Within r2SCAN meta-GGA, tetragonal SnLaO (space group #129) is found to have a formation energy of -2.36 eV/atom.
Measurements on CuP2 (P21/c) find a formation enthalpy of -29 kcal/mol (298 K). Within HSE06+D3, monoclinic copper diphosphide (CuP$_{2}$) (space group #14) is found to have a formation energy of -0.18 eV/atom.
Within r2SCAN meta-GGA, InTi$_{2}$C MAX phase is found to have a formation energy of -0.78 eV/atom.
Within r2SCAN meta-GGA, monoclinic V$_{2}$Ta$_{2}$CN (space group #8) is found to have a formation energy of -0.76 eV/atom.
Within r2SCAN meta-GGA, CaFe4Al8 (space group I4/mmm) is found to have a formation energy of -0.30 eV/atom.
orthorhombic GaY$_{3}$S$_{6}$ (space group #36) was studied in r²SCAN+rVV10, where its formation energy equals -2.03 eV/atom.
Within r2SCAN meta-GGA, LiGaSi (space group F-43m) is found to have a formation energy of -0.21 eV/atom.
Within r2SCAN meta-GGA, orthorhombic TaGaBr$_{8}$ (space group #63) is found to have a formation energy of -1.03 eV/atom.
hexagonal Ti$_{3}$GaN$_{2}$ (space group #194) was studied in r2SCAN meta-GGA, where its formation energy equals -1.52 eV/atom.
When MgNb2O6 (Pbcn) is measured, the formation enthalpy is -2.966 eV/atom (powder, DSC heat of reaction of MgO with Nb2O5). columbite-type magnesium niobate was studied in HSE06 hybrid DFT, where its formation energy equals -2.83 eV/atom.
Experimentally, ZrF4 (C2/c) has a formation enthalpy of -1911 kJ/mol (298 K, fluorine bomb calorimetry). Within r2SCAN meta-GGA, α-zirconium tetrafluoride is found to have a formation energy of -4.04 eV/atom.
Within r2SCAN meta-GGA, orthorhombic AuLa (space group #63) is found to have a formation energy of -0.90 eV/atom.